Simulation summary

crystal, symmetry, case, functional, remark, result, observed
norsethite BaMgC2O6, R-3m, +2.25% biaxial strain in the (10-10) plane, PET-OMAD-S (machine-learned potential), -, volume 12.5 Å³/atom, unstrained BaMgC2O6 (R-3m): volume 12.21 Å³/atom (diffraction)
rutile TiO2, P42/mnm, -1.2% biaxial strain in the (001) plane, PBEsol, -, theoretical smallest direct gap 1.825 eV, "unstrained TiO2 (rutile, P42/mnm): smallest direct gap 3.2 eV"
Sc3Al2BN6, P3m1, -, rSCAN, -, volume 11.7 Å³/atom, -
ScB3N4, Pmm2, -, r²SCAN, -, theoretical band gap 0.00 eV, -
Mg2CdCaSe4, Cm, -, r²SCAN, doubtful, hole mass (harmonic mean over directions) 1.549 m_e, -
YAlN2, P-6m2, -, PBE+D3(BJ)-ATM+SOC, -, mean electron mass 0.14 m_e, -
Y2Sc2AlInN6, P2/m, -1.5% biaxial strain in the (001) plane, PET-OMAD-S+D3(BJ) (machine-learned potential), -, volume 11.5 Å³/atom, -
CsSbP2, Fd-3m, -, SevenNet-l3i5 (machine-learned potential), -, energy of formation 0.45 eV/atom, -